1. MgZn3STe3 (Pm), Se substituting for Te (next to 2 Mg and 2 Zn), 1 in 12: CAM-B3LYP+SOC computed largest gap near EF 3.880 eV, computed energy gap between occupied and unoccupied states 3.880 eV
2. IrPS3Se (P-1): HSE06+D3(BJ) computed largest gap near EF 2.319 eV, computed energy gap between occupied and unoccupied states 2.319 eV
3. rhombohedral Ba2La2NiTe2O12 (R-3, rhombohedral), neutral Ni interstitial (Ni_i), simulation box of 38 atoms: HSE06 (remark: doubtful: the moment doesn't fit the electron count, so bands are partly filled on this k-mesh) computed largest gap near EF 1.428 eV, computed energy gap between occupied and unoccupied states 0.000 eV, total spin magnetic moment of the cell 5 Bohr magnetons, maximum spin magnetic moment on a single atom 1.639 Bohr magnetons
4. Mg3Cd2HgS6 (P3m1), Li substituting for Hg, 1 in 4: HSE06 computed largest gap near EF 2.409 eV, computed energy gap between occupied and unoccupied states 0.000 eV
5. Ga2AlP3 (Pm), neutral Ga vacancy (site 4 of 4), 24-atom cell: HSE06 (remark: doubtful: the moment doesn't fit the electron count, so bands are partly filled on this k-mesh) computed largest gap near EF 1.157 eV, computed energy gap between occupied and unoccupied states 0.000 eV, total spin magnetic moment of the cell 1.25 Bohr magnetons, maximum spin magnetic moment on a single atom 0.233 Bohr magnetons
6. monoclinic PbN3Cl (P21/m, monoclinic): DD-r2SCANH computed largest gap near EF 4.423 eV, computed energy gap between occupied and unoccupied states 4.423 eV
7. ilmenite-type zinc metatitanate, vanadium substituting for Zn, 25% V doping: r2SCAN50 (remark: doubtful) computed largest gap near EF 5.764 eV [experiment: undoped ZnTiO3 (R-3): band gap = 3.06 eV]
8. monoclinic KH3O2 (P21/c, monoclinic): revM11 computed largest gap near EF 11.46 eV, computed energy gap between occupied and unoccupied states 11.46 eV
9. post-perovskite NaZnF3 (Cmcm), neutral F vacancy (site 1 of 2), 30-atom cell: AM05 computed largest gap near EF 3.224 eV, computed energy gap between occupied and unoccupied states 0.000 eV
10. cubic Ba2CdPoO6 (Fm-3m, cubic), As substituting for Po (As_Po), on 1 of 4 sublattice sites: TASK computed largest gap near EF 1.829 eV, computed energy gap between occupied and unoccupied states 0.000 eV
11. VPtSe4, P substituting for Se (site 3 of 4) in a sheet, 3.12% P: HSEsol computed largest gap near EF 1.042 eV, computed energy gap between occupied and unoccupied states 1.042 eV, total spin magnetic moment of the cell 7 Bohr magnetons, maximum spin magnetic moment on a single atom 1.334 Bohr magnetons
12. KAgF6 (R-3m): DSH computed largest gap near EF 5.798 eV, computed energy gap between occupied and unoccupied states 5.798 eV
13. hexagonal perovskite Ba3LaRu2O9, Cl substituting for O (Cl_O) (6-fold site), on 1 of 18 sublattice sites: PBEsol0 (remark: doubtful) computed largest gap near EF 1.247 eV, computed energy gap between occupied and unoccupied states 1.247 eV
14. cubic Be3ZnTe4 (beryllium zinc telluride) (P-43m, cubic), Ga substituting for Be (Ga_Be), on 1 of 12 sublattice sites: HSE06 computed largest gap near EF 1.474 eV, computed energy gap between occupied and unoccupied states 0.297 eV, total spin magnetic moment of the cell 1 Bohr magnetons, maximum spin magnetic moment on a single atom 0.247 Bohr magnetons
15. In4PAs2Sb (P-42m), neutral Sb-on-As antisite, 32-atom cell: HISS computed largest gap near EF 0.604 eV, computed energy gap between occupied and unoccupied states 0.604 eV
16. rhombohedral magnesium cyanamide (R-3m, rhombohedral), As substituting for C (As_C), on 1 of 8 sublattice sites: HSEsol computed largest gap near EF 1.476 eV, computed energy gap between occupied and unoccupied states 1.476 eV, total spin magnetic moment of the cell 1 Bohr magnetons, maximum spin magnetic moment on a single atom 0.238 Bohr magnetons
17. trigonal Pb2CdSe3 (lead cadmium selenide) (P-3m1, trigonal), neutral vacancy on the Se sublattice (V_Se) (next to 6 Pb), simulation box of 24 atoms: PBEsol computed largest gap near EF 0.221 eV, computed energy gap between occupied and unoccupied states 0.221 eV
18. orthorhombic ZnCrAlS4 (zinc chromium aluminum sulfide) (Imma, orthorhombic), neutral Al antisite on the Zn site (Al_Zn), simulation box of 28 atoms: HSE06 (remark: doubtful: the moment doesn't fit the electron count, so bands are partly filled on this k-mesh) computed largest gap near EF 1.920 eV, computed energy gap between occupied and unoccupied states 0.000 eV, total spin magnetic moment of the cell 12.75 Bohr magnetons, maximum spin magnetic moment on a single atom 3.148 Bohr magnetons
19. orthorhombic CdSnPAs (I212121, orthorhombic): HSE06 computed largest gap near EF 0.838 eV, computed energy gap between occupied and unoccupied states 0.838 eV
20. In2STe2 (Fdd2), neutral Te vacancy, 30-atom cell: DSH computed largest gap near EF 2.079 eV, computed energy gap between occupied and unoccupied states 2.079 eV
21. ZrTeS4, nanosheet: LDA computed largest gap near EF 1.155 eV, computed energy gap between occupied and unoccupied states 1.155 eV
22. monoclinic germanium disulfide (Pc, monoclinic): HSE06 computed largest gap near EF 3.561 eV, computed energy gap between occupied and unoccupied states 3.561 eV [experiment: GeS2 (amorphous): optical gap = 3.2 eV (298 K, approximate)]
23. rhombohedral double perovskite Ba2BiTaO6: HISS computed largest gap near EF 4.123 eV, computed energy gap between occupied and unoccupied states 4.123 eV [experiment: Ba2BiTaO6 (R-3): band gap = 3.2 eV (film, 40 nm, optical absorption)]
24. cristobalite-type germanium dioxide (P41212, tetragonal), neutral H in an interstitial position (H_i), simulation box of 24 atoms: HSE06 computed largest gap near EF 4.758 eV, computed energy gap between occupied and unoccupied states 0.000 eV [experiment: undoped GeO2 (rutile, P42/mnm): band gap = 4.6 eV]
25. orthorhombic Mg3Zn4O7 (magnesium zinc oxide) (Imm2, orthorhombic), Cl substituting for O (Cl_O) (site 4 of 4), on 1 of 14 sublattice sites: HSE06 computed largest gap near EF 2.963 eV, computed energy gap between occupied and unoccupied states 0.000 eV
26. monoclinic Ge8S3Te5 (Cm, monoclinic): HSE06 computed largest gap near EF 0.816 eV, computed energy gap between occupied and unoccupied states 0.816 eV
27. chalcopyrite AgAlSe2 (I-42d), Na substituting for Al, 25% Na: HSE06 (remark: doubtful) computed largest gap near EF 1.518 eV, total spin magnetic moment of the cell 2 Bohr magnetons, maximum spin magnetic moment on a single atom 0.274 Bohr magnetons [experiment: undoped AgAlSe2 (chalcopyrite, I-42d): band gap = 2.55 eV]
28. triclinic LaCuW2O8 (lanthanum copper tungsten oxide) (P-1, triclinic), F substituting for O (F_O) (site 7 of 8), on 1 of 16 sublattice sites: DD-RSH-CAM computed largest gap near EF 2.841 eV, computed energy gap between occupied and unoccupied states 2.841 eV, total spin magnetic moment of the cell 1 Bohr magnetons, maximum spin magnetic moment on a single atom 0.448 Bohr magnetons
29. rhombohedral Na2LiScCl6 (sodium lithium scandium chloride) (R3, rhombohedral), neutral Li antisite on the Sc site (Li_Sc), simulation box of 40 atoms: mBJ computed largest gap near EF 2.130 eV, computed energy gap between occupied and unoccupied states 1.792 eV
30. In2Al3PSb4 (Imm2), Sn substituting for Sb (site 2 of 4), 1 in 20: HSE06 computed largest gap near EF 0.608 eV, computed energy gap between occupied and unoccupied states 0.000 eV
31. monoclinic Y2TaNbO8 (yttrium tantalum niobium oxide) (Cm, monoclinic): PBEsol computed largest gap near EF 3.480 eV, computed energy gap between occupied and unoccupied states 3.480 eV
32. SrLaAgS2Te (Cmcm): r²SCAN computed largest gap near EF 1.474 eV, computed energy gap between occupied and unoccupied states 1.474 eV